According to DFT (PBEsol), Ti5Al2C3 MAX phase (+2% [1-100] uniaxial strain) has a cell volume per atom of 13.1 Å³/atom.
At the DFT (r2SCAN) level, SrAl2HfO6 (space group I-42m) shows a cell volume per atom of 10.1 Å³/atom.
At the DFT (PBEsol) level, rhombohedral barium titanate (biaxial ε∥ = +1.5%, (0001) plane) shows a cell volume per atom of 13.2 Å³/atom. Experiment gives unstrained BaTiO3 (R3m) a volume of 12.83 Å³/atom (diffraction).
At the DFT (PBE) level, NiCoIn (space group P63/mmc) shows a cell volume per atom of 14.1 Å³/atom.
According to DFT (PBE), Pb2SeTe (space group P4/mmm) (+0.75% uniaxial strain along [110]) has a cell volume per atom of 33.1 Å³/atom.
According to DFT-LDA, B1 lithium chloride (1.5 GPa) has a cell volume per atom of 14.8 Å³/atom. Experimentally, LiCl (Fm-3m) at ambient pressure has a volume of 17.00 Å³/atom (diffraction).
At the GFN1-xTB (tight binding) level, ordered Ga0.5Al0.5P (space group Ima2) shows a cell volume per atom of 21.9 Å³/atom.
According to DFT (PBEsol), SrPbHfTiO6 (space group Pmmm) (+3% biaxial strain in the (001) plane) has a cell volume per atom of 13.4 Å³/atom.
At the DFT (PBEsol) level, SiCO4 (space group P2) (biaxial ε∥ = +1.5%, (001) plane) shows a cell volume per atom of 9.8 Å³/atom.
At the rigid-ion Morse (force field) level, Li8SiGeO8 (space group Amm2) shows a cell volume per atom of 9.5 Å³/atom.
According to DFT (r2SCAN), ScPb2TaS6 (space group Fm-3m) has a cell volume per atom of 23.3 Å³/atom.
At the DFT (PBE) level, Ba2BiTaO6 (space group P4/mmm) shows a cell volume per atom of 16.5 Å³/atom.
At the PET-OMat-S (machine-learned potential) level, Pb2Ge2Se3Te3 (space group Cm) shows a cell volume per atom of 29.1 Å³/atom.
According to PET-OMat-S (machine-learned potential), Pb3ZnS4 (space group R-3m) (6 GPa) has a cell volume per atom of 22.1 Å³/atom.
At the DFT (PBE) level, Sr3P2As4I4 (space group P3m1) shows a cell volume per atom of 37.2 Å³/atom.
According to DFT (r2SCAN), Ge3S2Se (space group P-3m1) has a cell volume per atom of 20.5 Å³/atom.
At the DFT (PBEsol) level, In2CH2 (space group I-4m2) shows a cell volume per atom of 18.2 Å³/atom.
At the PET-OMat-S (machine-learned potential) level, Ru2Co2Cu3Al7 (space group P4mm) (9 GPa) shows a cell volume per atom of 12.2 Å³/atom.
At the DFT (r2SCAN) level, tungsten diphosphide (WP2) (space group Cmc21) shows a cell volume per atom of 14.8 Å³/atom. When WP2 (Cmc21) is measured, the volume is 14.64 Å³/atom (diffraction).
According to DFT (PBE), GeSi2N4 (space group R3m) (+1.2% [1-100] uniaxial strain) has a cell volume per atom of 9.2 Å³/atom.
At the revPBE+D3(BJ) level, In3GaP4 (space group P-43m) shows a cell volume per atom of 23.9 Å³/atom.
At the PET-MAD-S 1.6 (machine-learned potential) level, Zn2AgAl (space group F-43m) shows a cell volume per atom of 15.5 Å³/atom.
At the DFT (r2SCAN) level, hcp Ag (space group P63/mmc) (+2.4% biaxial strain in the (10-10) plane) shows a cell volume per atom of 17.7 Å³/atom. Experimentally, unstrained Ag (P63/mmc) has a volume of 17.81 Å³/atom (diffraction).
At the DFT (PBEsol) level, AgNbS3 (space group R3c) (+2.4% uniaxial strain along [1-100]) shows a cell volume per atom of 19.7 Å³/atom.